{"formula": "MAX-phase Ta2GaC", "xc": "r2SCAN meta-GGA", "volume [Å³/atom]": 14.2}
{"formula": "YFe2O4", "sg": "C2/m, #12", "xc": "r2SCAN+U", "volume [Å³/atom]": 12.6}
{"formula": "BaZrP", "sg": "P4/nmm, #129", "xc": "r2SCAN+rVV10", "volume [Å³/atom]": 31.5}
{"formula": "alpha-arsenic triselenide", "xc": "r2SCAN+rVV10", "volume [Å³/atom]": 26.1, "experiment": "volume = 25.93 Å³/atom (diffraction)"}